DFT results

We ran DFT (PBE) on Cu2H2OS (Pm) (-0.8% uniaxial strain along [010]) (remark: doubtful: the gap is so narrow that the bands may be crossed or inverted) and found that its theoretical bandgap is 0.02 eV. When CdGeSb2Te5 (P3m1) ((0001)-plane biaxial strain: -2.25%) is calculated with rev-vdW-DF2, the theoretical bandgap is 0.00 eV. When InN$_2$Sc (R-3m) is calculated with r2SCAN meta-GGA, the theoretical bandgap is 1.45 eV. When AgAl$_8$CuNi$_2$Pt$_4$ (Imm2) (+3% biaxial strain in the (001) plane) is calculated with DFT (PBE), the theoretical bandgap is 0.00 eV. We ran PBE+D3 on Cd2MgZnSe4 (P2221) and found that its theoretical bandgap is 1.31 eV. When La$_2$O$_6$RuV (P4/mmm) is calculated with r2SCAN meta-GGA, the theoretical bandgap is 0.00 eV. When ClCu$_4$I$_3$ (Cm) (at 0.5 GPa) is calculated with GFN1-xTB (tight binding), the theoretical bandgap is 2.23 eV. We ran r2SCAN meta-GGA on BaCoF$_4$ (Cmc2$_1$) (+1% biaxial strain in the (001) plane) and found that its theoretical bandgap is 1.62 eV. We ran LDA (VWN) on MgO$_2$Zn (P3m1) (-1.5% biaxial strain in the (0001) plane) and found that its theoretical bandgap is 1.76 eV. As measured, MgO2Zn (alloy, P63mc) has a band gap of 4.5 eV (film). When InGaAl2O6 (R3) is calculated with HSE06@PBE, the theoretical bandgap is 4.65 eV. We ran DFT (PBE) on Co$_2$Fe$_3$Rh (Pmma) and found that its theoretical bandgap is 0.00 eV. When Mg$_2$O$_5$Zn$_3$ (Imm2) (-4.5% uniaxial strain along [100]) is calculated with DFT (PBEsol), the theoretical bandgap is 1.42 eV. Measurements on Zn0.6Mg0.4O (alloy, wurtzite, P63mc) find an optical gap of 4.35 eV (film, 298 K, approximate, excitonic absorption edge, barrier layers, optical transmittance).